- BaHISe (No. 186), at the lattice parameters of BaHSI: DD-PBE0 theoretical minimum direct band gap 5.147 eV
- wurtz-kesterite Ag$_2$S$_4$SiZn, uniaxial strain ∥ [010]: +3%: SCAN0 theoretical minimum direct band gap 3.946 eV [measured: unstrained Ag2S4SiZn (Pc): optical gap = 3.28 eV (at an unstated temperature, by diffuse reflectance spectroscopy)]
- LaPS (Pnma): HSE theoretical minimum direct band gap 1.325 eV
- Pb2HgO2Cl2 (C2/m): mBEEF theoretical minimum direct band gap 3.039 eV
- S$_2$Se$_2$Sn$_5$Te (No. 160), -0.8% (10-10) biaxial strain: HSE (remark: doubtful: the cells may differ in a second way, such as a distortion that only some of them made, so their differences needn't come from the stated change) theoretical minimum direct band gap 0.174 eV, strain energy 0.558 meV per atom, average in-plane stress (tensile positive) 0.215 GPa
- Al$_4$In$_2$PSb$_5$ (No. 8), -2.4% (001) biaxial strain: ωB97X theoretical minimum direct band gap 5.314 eV
- Cs$_2$S$_2$Zn (No. 72): GGA-PBEsol theoretical minimum direct band gap 2.779 eV
- F$_3$Kr (No. 14): DD-RSH-CAM theoretical minimum direct band gap 8.252 eV
- Ca$_3$N$_3$Si (No. 148): HSE theoretical minimum direct band gap 1.396 eV
- Pb6CdSnSe8 (P2/m): HSEsol theoretical minimum direct band gap 0.417 eV
- RaAs2O6 (P-31m): HSE theoretical minimum direct band gap 5.527 eV, G$_H$ 58.44 GPa, Young's modulus (Voigt–Reuss–Hill average) 150.8 GPa, C$_{11}$ 264.3 GPa, C$_{12}$ 100.2 GPa, C$_{13}$ 54.94 GPa
- O$_6$RaSb$_2$ (No. 162), under biaxial strain of +3% in the (0001) plane, other dimensions fixed: MGGAC theoretical minimum direct band gap 3.471 eV